We ran hybrid DFT (HSE06) on Sr3ZnCoO6 in C2/c and found that its maximum absolute local magnetic moment on Co (atomic-sphere integration) is 1.03 Bohr magnetons. When rhombohedral rubidium scandium uranium selenide (Rb₄Sc₃USe₈) in R3̄m is calculated with r2SCAN+rVV10, the degree of spin polarization of the current is 98 %. We ran r2SCAN+rVV10 on monoclinic copper chloride (CuCl₅) in P2/m and found that its site-projected magnetic moment of Cu is 0.48 Bohr magnetons. When As2S3 in C2/m is calculated with r2SCAN+rVV10, the band gap pressure coefficient is 16.5 meV/GPa, the calculated hydrostatic deformation potential of the gap (dE_g/dlnV) is -0.30 eV, the calculated hydrostatic deformation potential of the lowest direct gap (dE/d ln V) is 0.55 eV and the bulk modulus under hydrostatic loading is 18.4 GPa. Measurements on As2S3 (monoclinic alpha (orpiment), P21/c) find a bulk modulus of 13.3 GPa (300 K, high-pressure powder XRD). Measurements on As2S3 (phase not stated) find a pressure slope of the gap of -140 meV/GPa (300 to 400 K). We ran hybrid DFT (HSE06) on monoclinic sodium lithium iridium oxide (Na₂Li₂IrO₄) in C2/m and found that its calculated E_gap is 1.49 eV. We ran DFT (r2SCAN) on tetragonal lithium iron phosphide (LiFeP) in P4/nmm and found that its mean net atomic charge of Li from Bader analysis is 0.88 e, its mean net atomic charge of Fe from Bader analysis is 0.41 e and its mean net atomic charge of P from Bader analysis is -1.29 e. When YZrPd4Al2 in P-6m2 is calculated with DFT (r2SCAN) (remark: metallic, and in good metals electrons carry most of the heat), the K/G is 3.03, the longitudinal speed of sound is 4.97 km s⁻¹, the transverse elastic wave velocity vt is 2.38 km s⁻¹, the average speed of sound is 2.67 km s⁻¹, the Debye temp. is 304 K and the κ_min is 0.79 W/mK. We ran r2SCAN+rVV10 on monoclinic LiTl₃Sb₂Se₆ in C2/m and found that its average Bader volume of Li is 4.0 Å3, its average Bader volume of Tl is 26.8 Å3, its average Bader volume of Sb is 21.5 Å3 and its average Bader volume of Se is 30.5 Å3. We ran DFT (r2SCAN) on tetragonal intermetallic La₂Zn in I4/mmm and found that its formation enthalpy is -0.24 eV atom⁻¹. We ran DFT (r2SCAN) on tetragonal intermetallic ZrPd₄Au₃ in I4/mmm and found that its bulk resistivity times mean free path along the axis where the product is largest is 28.4 ×10⁻¹⁶ Ω m². When hexagonal tantalum tin boride (Ta₃SnB₂) in P6₃/mmc is calculated with DFT (r2SCAN), the mean net atomic charge of Ta from Bader analysis is 1.34 e, the mean net atomic charge of Sn from Bader analysis is -0.63 e and the mean net atomic charge of B from Bader analysis is -1.69 e. When monoclinic barium lanthanum fluoride (Ba₂LaF₇) in P2₁/c is calculated with DFT (r2SCAN), the electron band mass is 23.00 mₑ.